compound & symmetry & case & measured & method & remark & result \\
\hline
BaCaHf$_{2}$O$_{6}$ (barium calcium hafnium oxide) & I-42m, tetragonal & - & - & optB86b-vdW & - & conduction-band effective mass 0.83 m₀ \\
Pt$_{2}$AgZn intermetallic & Pmmm, orthorhombic & (100) biaxial strain, ε = +1% & - & GGA-PBEsol & - & cell volume per atom 15.1 Å^3/atom \\
Sc5Ga2N7 & C2/m & - & - & PET-OMAD-S (machine-learned potential) & - & cell volume per atom 10.7 Å^3/atom \\
HfSi (hafnium silicide) & F-43m, cubic & - & HfSi (Pnma): volume = 16.97 Å³/atom (diffraction) & PET-OMat-S (machine-learned potential) & - & cell volume per atom 27.8 Å^3/atom \\
MnFeCo$_{2}$Ni$_{4}$ intermetallic & Pmm2, orthorhombic & - & - & GGA-PBEsol & - & lattice parameter a 3.494 Å; length of lattice vector b 3.502 Å; unit cell dimension c 6.980 Å; theoretical density 9.011 g cm⁻³; average nearest-neighbor distance ⟨d$_{NN}$⟩ 2.452 Å; shortest Fe–neighbor distance in the first coordination shell 2.429 Å \\
NbPtS$_{4}$ (niobium platinum sulfide) & P2/m, monoclinic & in the unit cell of NbPtSe$_{4}$ & - & GGA-PBE & - & computed band gap 0.00 eV \\
HfTiPtSe$_{6}$ (hafnium titanium platinum selenide) & P3m1, trigonal & - & - & PBE+D3(BJ) & - & lattice parameter a 3.659 Å; unit cell dimension c 16.97 Å; theoretical density 7.555 g cm⁻³; average nearest-neighbor distance ⟨d$_{NN}$⟩ 2.578 Å \\
Bi$_{2}$TeSe & P3m1, trigonal & (0001) biaxial strain, ε = -1% & - & PBE+D3(BJ) & - & cell volume per atom 31.0 Å^3/atom \\
CsCl-type RuSc & - & - & - & PET-OMAD-S (machine-learned potential) & without LO-TO splitting & highest Γ-point phonon frequency 215 1/cm \\
TiCo$_{6}$Ge$_{6}$ (titanium cobalt germanide) & P6/mmm, hexagonal & - & - & GGA-PBEsol & - & formation enthalpy -0.38 eV/atom \\
W$_{3}$MoSe$_{8}$ (tungsten molybdenum selenide) & Pmm2, orthorhombic & (010) biaxial strain, ε = -1.5% & - & PBE0@PBE & - & computed E$_{g}$ (direct) 2.121 eV \\
Hg2SSe & P3m1 & - & - & GGA-PBE & - & lowest optical-branch frequency at the BZ center (negative for an imaginary mode) 22.71 1/cm \\